Computed values

## LaYAl2O6 (R32)
r2SCAN meta-GGA results
volume: 11 Å3/atom

## BiHg₃O₄I (R3, rhombohedral)
HSE06 hybrid DFT results
calculated bandgap: 2.5 eV

## MgMnTe₂ (I4̄2d, tetragonal)
DFT (PBE) results
maximum local moment m_max: 4.16 Bohr magnetons
J_s: 0.00 T
energy of the lowest non-ferromagnetic order relative to the ferromagnetic state: -101.5 meV per magnetic atom

## TiSBr (F-43m)
r²SCAN+rVV10 results
E_f: -1.5 eV per atom

## Ba₂VWO₆ (Fm3̄m, cubic)
r²SCAN+rVV10 results
ρ_calc: 7.72 g/cc
cohesive energy per atom: 6.47 eV per atom

## V₂O₅ (vanadium(V) oxide) (Fdd2, orthorhombic)
r²SCAN+U results
calculated bandgap: 3.1 eV
measured: V2O5 (orthorhombic Pmmn): optical gap = 2.08 eV (powder, 300 K, UV-vis diffuse reflectance)

## Cs₂KAcI₆ (P2₁/c, monoclinic)
r²SCAN+rVV10 results
volume: 50 Å3/atom

## Mn2Rh3Ge (P-3m1)
r²SCAN+rVV10 results
magnetic moment: 1.5 μ_B/atom

## Ti2Sb (I4/mmm), (001) surface
r2SCAN meta-GGA results
work function: 3.5 eV

## V₃BC (C2/m, monoclinic)
r2SCAN meta-GGA results
volume: 10 Å3/atom

## KOCN (R3m)
r2SCAN meta-GGA results
magnetic moment: 0.0 μ_B/atom

## Ba₂PtH₄ (I4/mmm, tetragonal)
r2SCAN meta-GGA results
volume: 17 Å3/atom

## LiHg₂TiF₆ (P1̄, triclinic)
r²SCAN+U results
ρ_calc: 5.43 g/cc
E_hull (compound itself excluded from the hull): 21 meV per atom

## CuBe2AlSe4 (I-4)
r²SCANh results
E_f: -0.9 eV per atom

## CePO4 (Cmcm)
r²SCAN+U results
ρ_calc: 4.75 g/cc
E_hull (compound itself excluded from the hull): 21 meV per atom
measured: CePO4 (P21/c): density = 5.22 g/cm³ (298 K)

## Y₆Pd₂Al (Immm, orthorhombic)
DFT (PBE) results
E_f: -0.5 eV per atom